PBE+D3 predicts that LiAgH2 (space group R-3m, No. 166) has an atomic volume of 10.3 Å³ per atom.
rigid-ion Morse (force field) predicts that TiSnSi2O8 (space group P3, No. 143) (under 3 GPa) has an atomic volume of 18.8 Å³ per atom.
PET-MAD-S 1.6 (machine-learned potential) gives rock-salt HfC (space group Fm-3m, No. 225) an enthalpy of formation of -1.12 eV/atom. In the lab, HfC (Fm-3m) shows a formation enthalpy of -208 kJ/mol (298 K).
MACE-MPA-0 (machine-learned potential) gives CaCdCo2Al8 (space group Cmmm) a GH of 36.38 GPa and an aggregate Young's modulus Y (VRH) of 93.97 GPa.